* Au₂Cu₂SnSb (I4mm): MACE-MPA-0 (machine-learned potential) G_Hill 21.31 GPa, Hill-averaged Young's modulus 58.67 GPa, elastic stiffness c11 102.0 GPa, elastic stiffness c12 60.22 GPa, elastic stiffness c13 69.32 GPa, elastic stiffness c33 112.7 GPa
* CaZn2SeO6 (R3): MACE-MPA-0+D3(BJ) (machine-learned potential) G_Hill 52.14 GPa, Hill-averaged Young's modulus 139.1 GPa, elastic stiffness c11 237.8 GPa, elastic stiffness c12 122.0 GPa, elastic stiffness c13 95.01 GPa, elastic stiffness c33 178.2 GPa
* MgZn₃Se₄ (Pm): MACE-MPA-0 (machine-learned potential) G_Hill 21.71 GPa, Hill-averaged Young's modulus 57.26 GPa, polycrystalline Poisson's ratio ν (Hill average) 0.319, aggregate compressional wave velocity V_P 4.252 km/s, v_t (polycrystal) 2.192 km/s, elastic-constant Debye temperature T_D 251.1 K
* LaAu₂ZnGa (I4̄m2): PET-OMat-S (machine-learned potential) (remark: doubtful: it relaxed to a cell whose proportions differ from the given one's by over 8%) G_Hill 14.98 GPa, Hill-averaged Young's modulus 42.39 GPa, elastic stiffness c11 94.31 GPa, elastic stiffness c12 78.34 GPa, elastic stiffness c13 75.82 GPa, elastic stiffness c33 100.0 GPa
* Al₄NP₃ (R3m): optB88-vdW G_Hill 47.65 GPa, Hill-averaged Young's modulus 122.2 GPa, elastic stiffness c11 152.2 GPa, elastic stiffness c12 67.44 GPa, elastic stiffness c13 48.58 GPa
* LaGe₂TaO₈ (I4̄m2): PET-OMat-S (machine-learned potential) G_Hill 61.74 GPa, Hill-averaged Young's modulus 165.1 GPa, elastic stiffness c11 293.2 GPa, elastic stiffness c12 61.27 GPa, elastic stiffness c13 114.7 GPa, elastic stiffness c33 384.6 GPa
* Cu₂GeO₃ (Cc): DFT (PBEsol) G_Hill 22.59 GPa, Hill-averaged Young's modulus 61.54 GPa, polycrystalline Poisson's ratio ν (Hill average) 0.362, aggregate compressional wave velocity V_P 4.320 km/s, v_t (polycrystal) 2.007 km/s, elastic-constant Debye temperature T_D 292.1 K
* VRuSi (I4mm): PET-OMat-S (machine-learned potential) G_Hill 84.80 GPa, Hill-averaged Young's modulus 224.3 GPa, elastic stiffness c11 344.7 GPa, elastic stiffness c12 140.0 GPa, elastic stiffness c13 171.4 GPa, elastic stiffness c33 251.2 GPa
* MoTa₃Nb₂C₃ (P3m1): DFT (PBEsol) G_Hill 130.7 GPa, Hill-averaged Young's modulus 335.8 GPa, elastic stiffness c11 477.0 GPa, elastic stiffness c12 156.3 GPa, elastic stiffness c13 147.2 GPa, elastic stiffness c33 486.9 GPa
* Ti2W2Ru (I4/mmm): PET-OMat-S (machine-learned potential) G_Hill 89.39 GPa, Hill-averaged Young's modulus 235.1 GPa, elastic stiffness c11 353.6 GPa, elastic stiffness c12 139.3 GPa, elastic stiffness c13 139.2 GPa, elastic stiffness c33 361.0 GPa
* BaCuAgO₂ (C2/c): MACE-MPA-0 (machine-learned potential) G_Hill 15.69 GPa, Hill-averaged Young's modulus 42.70 GPa, ω_max(Γ) of the simulation cell 565.1 1/cm, mixing energy relative to BaCu₂O₂ and BaAg₂O₂ in the I41/amd structure -6.670 meV/atom, polycrystalline Poisson's ratio ν (Hill average) 0.361, aggregate compressional wave velocity V_P 3.412 km/s
* TiFeCo₃Au (R3m): EAM (force field) G_Hill 65.77 GPa, Hill-averaged Young's modulus 175.5 GPa, ω_max(Γ) of the simulation cell 413.5 1/cm, mixing energy relative to TiCo₄Au and TiFe₄Au in the F4̄3m structure -5.439 meV/atom, polycrystalline Poisson's ratio ν (Hill average) 0.334, aggregate compressional wave velocity V_P 5.136 km/s
* YAg₃P (P4mm): PET-OMat-S (machine-learned potential) G_Hill 36.70 GPa, Hill-averaged Young's modulus 94.71 GPa, elastic stiffness c11 135.0 GPa, elastic stiffness c12 81.50 GPa, elastic stiffness c13 37.79 GPa, elastic stiffness c33 109.7 GPa
* FrLiZnTeSe (C222₁): PET-MAD-S 1.6+D3(BJ) (machine-learned potential) G_Hill 17.11 GPa, Hill-averaged Young's modulus 41.65 GPa, polycrystalline Poisson's ratio ν (Hill average) 0.217, aggregate compressional wave velocity V_P 2.883 km/s, v_t (polycrystal) 1.733 km/s, elastic-constant Debye temperature T_D 185.2 K
* HfTiMnNi (P4mm): MACE-MPA-0 (machine-learned potential) G_Hill 60.29 GPa, Hill-averaged Young's modulus 159.1 GPa, elastic stiffness c11 256.8 GPa, elastic stiffness c12 93.56 GPa, elastic stiffness c13 105.7 GPa, elastic stiffness c33 204.1 GPa
* RuIr₂Zn₆Pd₃ (Cmmm): PET-MAD-S 1.6 (machine-learned potential) G_Hill 58.90 GPa, Hill-averaged Young's modulus 157.8 GPa, ω_max(Γ) of the simulation cell 228.6 1/cm, polycrystalline Poisson's ratio ν (Hill average) 0.340, aggregate compressional wave velocity V_P 4.477 km/s, v_t (polycrystal) 2.206 km/s
* MgCdZr₂Zn₂ (Imma): SevenNet-l3i5 (machine-learned potential) (remark: doubtful: it relaxed to a cell whose proportions differ from the given one's by over 8%) G_Hill 11.84 GPa, Hill-averaged Young's modulus 33.47 GPa, ω_max(Γ) of the simulation cell 228.9 1/cm, polycrystalline Poisson's ratio ν (Hill average) 0.413, aggregate compressional wave velocity V_P 3.589 km/s, v_t (polycrystal) 1.378 km/s
* KRbTiF₄Cl₂ (Cm): DFT (PBEsol) G_Hill 8.35 GPa, Hill-averaged Young's modulus 21.49 GPa, ω_max(Γ) of the simulation cell 589.1 1/cm, mixing energy relative to Rb₂TiF₄Cl₂ and K₂TiF₄Cl₂ in the C2/m structure 2.269 meV/atom, polycrystalline Poisson's ratio ν (Hill average) 0.287, aggregate compressional wave velocity V_P 3.099 km/s
* CdIn₂SnAs₄ (I4̄2m): DFT (PBEsol) G_Hill 25.19 GPa, Hill-averaged Young's modulus 65.60 GPa, elastic stiffness c11 77.11 GPa, elastic stiffness c12 44.41 GPa, elastic stiffness c13 44.47 GPa, elastic stiffness c33 76.11 GPa
* FrInTe₂ (P6₃/mmc): PET-MAD-S 1.6 (machine-learned potential) G_Hill 12.85 GPa, Hill-averaged Young's modulus 33.52 GPa, elastic stiffness c11 41.24 GPa, elastic stiffness c12 22.85 GPa, elastic stiffness c13 17.35 GPa, elastic stiffness c33 61.88 GPa
* L12 TiAl₃ (Pm3̄m): PET-OMAD-S (machine-learned potential) G_Hill 58.81 GPa, Hill-averaged Young's modulus 147.0 GPa, elastic stiffness c11 163.2 GPa, elastic stiffness c12 65.02 GPa, elastic stiffness c44 66.37 GPa, polycrystalline Poisson's ratio ν (Hill average) 0.249; vs experiment: TiAl3 (tI8, I4/mmm): shear modulus = 93 GPa (polycrystal, average of single-crystal constants); TiAl3 (I4/mmm): Young's modulus = 220 GPa (nanoindentation), Poisson's ratio = 0.196 (ultrasonic pulse echo)
* TlCd2BO3BrCl (R3): Hartree-Fock G_Hill 9.51 GPa, Hill-averaged Young's modulus 25.29 GPa, elastic stiffness c11 59.77 GPa, elastic stiffness c12 21.02 GPa, elastic stiffness c13 14.84 GPa
* Cu₂CdSiO₄ (C2/m): SevenNet-l3i5 (machine-learned potential) G_Hill 46.23 GPa, Hill-averaged Young's modulus 125.0 GPa, polycrystalline Poisson's ratio ν (Hill average) 0.351, aggregate compressional wave velocity V_P 5.959 km/s, v_t (polycrystal) 2.852 km/s, elastic-constant Debye temperature T_D 415.8 K
* BeZn₄SSe₄ (R3m): PET-OMat-S (machine-learned potential) G_Hill 31.38 GPa, Hill-averaged Young's modulus 80.37 GPa, elastic stiffness c11 107.4 GPa, elastic stiffness c12 39.27 GPa, elastic stiffness c13 33.58 GPa, elastic stiffness c33 122.3 GPa
* Ba₃Ti₂SnO₉ (P3̄m1): rigid-ion Morse (force field) G_Hill 88.29 GPa, Hill-averaged Young's modulus 223.6 GPa, elastic stiffness c11 296.5 GPa, elastic stiffness c12 101.2 GPa, elastic stiffness c13 80.76 GPa, elastic stiffness c33 317.8 GPa
* KGaGe (P6₃/mmc): SevenNet-0+D3(BJ) (machine-learned potential) G_Hill 11.50 GPa, Hill-averaged Young's modulus 30.26 GPa, elastic stiffness c11 68.19 GPa, elastic stiffness c12 36.67 GPa, elastic stiffness c13 12.02 GPa, elastic stiffness c33 27.28 GPa
* AlPS₄ (I4̄): PET-OMAD-S (machine-learned potential) G_Hill 15.68 GPa, Hill-averaged Young's modulus 38.69 GPa, elastic stiffness c11 44.23 GPa, elastic stiffness c12 2.61 GPa, elastic stiffness c13 23.06 GPa, elastic stiffness c33 38.91 GPa
* NaTlTeSe₄ (Cm): MACE-MPA-0 (machine-learned potential) G_Hill 6.62 GPa, Hill-averaged Young's modulus 17.60 GPa, polycrystalline Poisson's ratio ν (Hill average) 0.329, aggregate compressional wave velocity V_P 2.229 km/s, v_t (polycrystal) 1.127 km/s, elastic-constant Debye temperature T_D 120.4 K
* LaPd4Au (Cmmm): PET-OMat-S (machine-learned potential) G_Hill 45.39 GPa, Hill-averaged Young's modulus 120.8 GPa, polycrystalline Poisson's ratio ν (Hill average) 0.330, aggregate compressional wave velocity V_P 4.052 km/s, v_t (polycrystal) 2.040 km/s, elastic-constant Debye temperature T_D 253.8 K
* CoPtMn (Imm2): PET-OMat-S (machine-learned potential) G_Hill 140.5 GPa, Hill-averaged Young's modulus 365.5 GPa, polycrystalline Poisson's ratio ν (Hill average) 0.301, aggregate compressional wave velocity V_P 5.876 km/s, v_t (polycrystal) 3.135 km/s, elastic-constant Debye temperature T_D 455.9 K
* La₂PdCu₃ (Pmm2): PET-OMat-S (machine-learned potential) G_Hill 15.61 GPa, Hill-averaged Young's modulus 43.64 GPa, polycrystalline Poisson's ratio ν (Hill average) 0.398, aggregate compressional wave velocity V_P 3.512 km/s, v_t (polycrystal) 1.448 km/s, elastic-constant Debye temperature T_D 175.8 K
* SnGeBi₂S₅ (R3m): r²SCAN+rVV10 G_Hill 15.05 GPa, Hill-averaged Young's modulus 39.10 GPa, elastic stiffness c11 70.51 GPa, elastic stiffness c12 34.03 GPa, elastic stiffness c13 22.21 GPa, elastic stiffness c33 30.03 GPa